{"formula": "Hf2Ga7", "sg": "P4/mmm", "xc": "DFT-PBE", "bulk modulus [GPa]": 88}
{"formula": "Na2BeSi3", "sg": "Pmma", "xc": "r²SCAN+rVV10", "bulk modulus [GPa]": 47}
{"formula": "matlockite-type BaClF", "sg": "P4/nmm", "experimental value": "bulk modulus = 44 GPa (single crystal, 298 K, ultrasonic pulse echo and Brillouin scattering)", "xc": "r²SCAN+rVV10", "bulk modulus [GPa]": 50}
{"formula": "Cu3Tc4O12", "sg": "Im-3", "case": "non-spin-polarized", "xc": "DFT-r2SCAN", "bulk modulus [GPa]": 254}